Simulation summary

Crystal	Symmetry	System	Functional	Remark	Volume [Å³/atom]	lab value
FrRb3Te2	P-4m2	-	MS0	-	55	-
Y3GaN	Pm-3m	+1.6% uniaxial strain parallel to [001]	PBEsol	-	21	-
zinc-blende CdTe	-	-1% (111) biaxial strain	WC	-	33	unstrained CdTe (F-43m): volume 34.01 Å³/atom (diffraction)
Ti2Nb	I4/mmm	-	LAK	-	18	-
Rh7In	Fm-3m	-	HSEsol	-	14	-
ZnTeO4	P2/c	-	HISS	-	11	-
ScAlN2	I41/amd	under 4 GPa pressure	r2SCAN	-	10	-
InGa2AlAs4	R3m	-	SevenNet-0 (machine-learned potential)	-	25	-
BaAgZn2	Fm-3m	-	PBEsol	-	23	-
B20 MnGe	-	under 15 GPa pressure	HSE06	doubtful	13	-
MgZnSi	F-43m	-	AM05	-	18	-
TiRhAs	F-43m	+1% uniaxial strain parallel to [111]	PBEsol	-	17	unstrained TiRhAs (Pnma): volume 14.88 Å³/atom (diffraction)
Mn2CoGa	F-43m	-	MS-PBEl	-	13	-
WAs2	P63/mmc	-	HSE06	-	19	-
LuSc3S3O4	Amm2	-	HSE06	-	15	-
GeSnSSe	Cm	-	PBEsol	-	23	-